When ZB GaAs (+3% strain applied along the [001] axis) is calculated with hybrid DFT (HSE06), the calculated smallest direct gap is 1.189 eV. Measurements on unstrained GaAs (zincblende, F-43m) find a band gap of 1.43 eV.
We ran GW (G0W0 from r2SCAN) on ordered Sc0.5In0.25Ga0.25N (P3m1, no. 156) (+1.6% strain applied along the [0001] axis) and found that its calculated smallest direct gap is 2.426 eV.
We ran HSEsol on AlB2P2As (I-4m2, no. 119) and found that its calculated smallest direct gap is 1.409 eV.
When Li2HgBr4 (I-42m, no. 121) is calculated with mTASK, the calculated smallest direct gap is 3.880 eV.
When ordered Rb0.5Na0.5ZnAs (P-3m1, no. 164) is calculated with r2SCANh, the calculated smallest direct gap is 1.344 eV.
When BiSbO4 (I41/a) (on the lattice of BiVO4) is calculated with hybrid DFT (HSE06), the calculated smallest direct gap is 3.833 eV.
We ran AM05 on ordered Sn0.25Ge0.5Si0.25Te2 (P-4, no. 81) and found that its calculated smallest direct gap is 0.213 eV.
We ran DFT (PBEsol) on Sr2PbO4 (I4/mmm, no. 139) and found that its calculated smallest direct gap is 1.852 eV. Experimentally, Sr2PbO4 (orthorhombic Pbam) has a band gap of 1.75 eV (powder, 300 K, UV-Vis diffuse reflectance).
We ran DFT (PBEsol) on Cs2AgAlCl6 (Fm-3m, no. 225) and found that its calculated smallest direct gap is 2.047 eV.
When ordered RbCl0.25Br0.75 (Pm-3m, no. 221) is calculated with PBEsol+D3(BJ), the calculated smallest direct gap is 4.638 eV.
We ran HSE06+D3 on OF2 (I41/amd) (at 0.5 GPa) and found that its calculated smallest direct gap is 6.028 eV.
When GaTe (R-3m, no. 166) (+0.75% strain applied along the [11-20] axis) is calculated with HSE06+D3(BJ), the calculated smallest direct gap is 1.172 eV, the energy relative to the unstrained cell is 0.382 meV/atom and the uniaxial stress, positive in tension is 0.590 GPa. In the lab, GaTe (P63/mmc) shows a smallest direct gap of 1.45 eV (film, optical transmission).
We ran hybrid DFT (HSE06) on KCd2InSe4 (I-42m) (remark: doubtful: it relaxed to a cell whose proportions differ from the given one's by over 8%) and found that its calculated smallest direct gap is 1.663 eV.
We ran HISS on ordered Zn0.25Cd0.75S0.5Se0.5 (R3m, no. 160) and found that its calculated smallest direct gap is 1.024 eV.
When chalcopyrite CuInS2 (I-42d, no. 122) (ε_biax = -3% in the (100) plane) is calculated with B3LYP, the calculated smallest direct gap is 1.450 eV, the energy relative to the unstrained cell is 9.692 meV/atom and the mean in-plane stress, positive in tension is -2.358 GPa. When unstrained CuInS2 (tetragonal, I-42d) is measured, the band gap is 1.5 eV (direct).
We ran DFT (r2SCAN) on LaHBrI (R3m, no. 160) (0.5 GPa) and found that its calculated smallest direct gap is 3.775 eV.
When Rb2TaSI5 (I4mm) (on the lattice of Rb2TaSBr5) is calculated with RS-DDH, the calculated smallest direct gap is 1.683 eV.
We ran hybrid DFT (HSE06) on CdS (P63mc) (at 1.5 GPa) and found that its calculated smallest direct gap is 2.266 eV. As measured, CdS (β, zincblende, F-43m) at ambient pressure has a band gap of 2.5 eV.
We ran GW (G0W0 from r2SCAN) on ordered Zr0.5Ti0.25Hf0.25O2 (C222, no. 21) and found that its calculated smallest direct gap is 4.904 eV.
We ran hybrid DFT (HSE06) on smithsonite (ZnCO3) (R-3c) and found that its calculated smallest direct gap is 6.816 eV.
When AlBN2 (P-4m2, no. 115) (2.5 GPa) is calculated with LAK, the calculated smallest direct gap is 4.124 eV.
When La2Zr2O5S2 (I4/mmm, no. 139) (6 GPa) is calculated with hybrid DFT (HSE06), the calculated smallest direct gap is 3.145 eV.
We ran DD-RSH-CAM on Rb2RuO2Cl4 (I4/mmm, no. 139) (at the lattice parameters of Cs2RuO2Cl4) and found that its calculated smallest direct gap is 5.481 eV.
We ran B3PW91 on Cs2PdH4 (P42/mnm, no. 136) (+3.6% strain applied along the [001] axis) and found that its calculated smallest direct gap is 4.564 eV.